crystal & symmetry & functional & remark & compression modulus [GPa] & experimental value \\
\hline
CrPdO₂ & R3̄m, No. 166 & vdW-DF-cx, Reuss's bound, as under hydrostatic pressure & - & 161 & - \\
chalcopyrite CuGaSe2 & I-42d & optB86b-vdW & - & 65 & bulk modulus 71 GPa (chalcopyrite) \\
Ti₃GeC₂ MAX phase & - & BEEF-vdW & - & 174 & bulk modulus 169 GPa (sound velocities) \\
AgAuTe4 & P2/c & RPBE, Reuss's bound, as under hydrostatic pressure & - & 14 & bulk modulus 41.1 GPa (low-pressure monoclinic P2/c, single crystal, 300 K, high-pressure XRD) \\
Cs2W3O9(TeO3) & P63 & RPBE & it relaxed far from the starting structure & 35 & - \\
indium nitride & - & r2SCAN+rVV10 & - & 144 & bulk modulus 144 GPa (wurtzite, X-ray diffraction) \\
zirconium tin carbide MAX phase & - & vdW-DF2 & - & 110 & - \\
YAG (YAG) & Ia3̄d, No. 230 & PET-OMat, Reuss's bound at 300 K, on a structure that the potential relaxed and DFT didn't & - & 161 & bulk modulus 185 GPa (single crystal, 295 K, from measured single-crystal elastic constants) \\
orthorhombic lead hafnate & Pbam, No. 55 & PBEsol & - & 134 & bulk modulus 142 GPa (orthorhombic perovskite) \\
CaCu5-type LaNi5 & P6/mmm & r2SCAN+D3 & - & 153 & bulk modulus 126.8 GPa (single crystal) \\
B2 cesium bromide & - & B3LYP & - & 12 & bulk modulus 15.9 GPa (CsCl structure, 298 K, adiabatic) \\
cubic magnesium silicide & - & vdW-DF2 & - & 50 & bulk modulus 55 GPa \\
CsMnBr3 & P63/mmc & r2SCAN+rVV10 & - & 19 & - \\
ScF3 & Pm-3m & revPBE & - & 83 & bulk modulus 60 GPa (powder, high-pressure diffraction in silicone oil) \\
calcium iridate & Cmcm, No. 63 & r²SCAN & - & 180 & bulk modulus 181 GPa (single crystal, single-crystal compression to 8 GPa) \\
zinc-blende aluminum phosphide & - & r2SCAN0 & - & 95 & bulk modulus 95 GPa \\
rhodochrosite (manganese carbonate) & - & BLYP, Reuss's bound, as under hydrostatic pressure & - & 86 & bulk modulus 107 GPa (calcite structure, powder, 300 K, high-pressure energy-dispersive XRD) \\
CuAu-type IrNb & - & PBEsol & - & 284 & bulk modulus 301 GPa (CuAu type) \\
cubic perovskite KMnF3 & Pm-3m & vdW-DF-cx & - & 65 & bulk modulus 63.22 GPa (perovskite, single crystal, 298 K, isothermal, ultrasonic pulse) \\
rutile-type cobalt fluoride & - & revPBE & - & 88 & bulk modulus 102 GPa \\
orthorhombic cobalt monophosphide & - & PBE+D3 & - & 216 & - \\
PrFe4P12 & Im-3 & rev-vdW-DF2 & - & 159 & - \\
dolomite calcium magnesium carbonate & - & vdW-DF-cx, Reuss's bound, as under hydrostatic pressure & - & 88 & bulk modulus 94.8 GPa (trigonal, 298 K, adiabatic, Hill average from measured single-crystal stiffnesses, ultrasonic pulse) \\
alpha-bismuth ferrite & - & AM05 & - & 106 & bulk modulus 100 GPa (powder, synchrotron XRD in a diamond anvil cell at room temperature) \\
NbFeSb & F-43m & PBE0 & - & 193 & - \\
cubic zirconium tungstate & P2₁3, No. 198 & r2SCAN+D4 & - & 100 & bulk modulus 75.5 GPa (alpha, cubic, single crystal, 300 K, pulse-echo ultrasound) \\
Cu₃SbSe₄ & I4̄2m, No. 121 & r²SCAN & - & 65 & - \\
B2 TiNi & Pm-3m & optB88-vdW & - & 166 & bulk modulus 140 GPa (B2) \\
cubic barium fluoride & Fm3̄m, No. 225 & r2SCAN, Reuss's bound at 300 K & - & 57 & bulk modulus 56.4 GPa (300 K) \\
Mg48Si34O85(OH)62 & Pm & BLYP & - & 55 & - \\
Ti₂GeC MAX phase & - & AM05 & - & 169 & bulk modulus 211 GPa (298 K, compression) \\
magnesium aluminate spinel & - & r2SCAN+D4 & - & 203 & bulk modulus 196 GPa (spinel, from single-crystal elastic constants) \\